Computed values

According to r²SCAN, CrCo3Te4 (P-43m, No. 215) (remark: doubtful) has a formation energy of 0.0 eV per atom.

According to PET-OMat-S (machine-learned potential), LuCoPb (P63/mmc) has a lowest optical phonon at the zone centre (negative if imaginary) of -48.24 cm⁻¹.

According to MEAM (force field), MoPt3 (Pm-3m, No. 221) (-0.75% biaxial strain in the (001) plane) has a volume of 15 Å³ per atom.

At the GGA-PBEsol level, Cs2KAg3O6 (C2/m, No. 12) (on the lattice of KRb2Ag3O6) shows an electron effective mass of 0.67 electron masses.

According to GGA-PBEsol, Cu2ZnGa2S5 (Cm, No. 8) has a volume of 18 Å³ per atom.

At the GGA-PBEsol level, Li8Sn (I4/mmm, No. 139) shows a formation energy of -0.2 eV per atom.

According to HSE12s, Gd3AlO (P-4m2, No. 115) (at 1.5 GPa) has a volume of 22 Å³ per atom.

At the r²SCAN level, Mg2Ni10As3P (C2, No. 5) shows a volume of 13 Å³ per atom.

At the DFT-LDA level, Hf2InGe (P4/mmm) (remark: doubtful: it includes the strain energy of another functional's geometry) shows a formation energy of -0.4 eV per atom.

At the TASK level, carbon diselenide (Cmce, No. 64) shows a hole mass (harmonic mean over directions) of 1.310 m_e.

At the HSE06+D3 level, carbon dioxide (P42/mnm, No. 136) shows a density of 1.606 g/cm³, a mean distance to the nearest neighbour of 1.162 Å, a lattice constant c of 4.815 Å and a shortest distance from C to another atom of 1.162 Å. As measured, CO2 (solid, Pa-3) has a density of 1.565 g/cm³ (193 K).

According to rVV10, alpha-lead(II) oxide has a volume of 21 Å³ per atom. As measured, it has a volume of 19.68 Å³/atom (77 K, diffraction).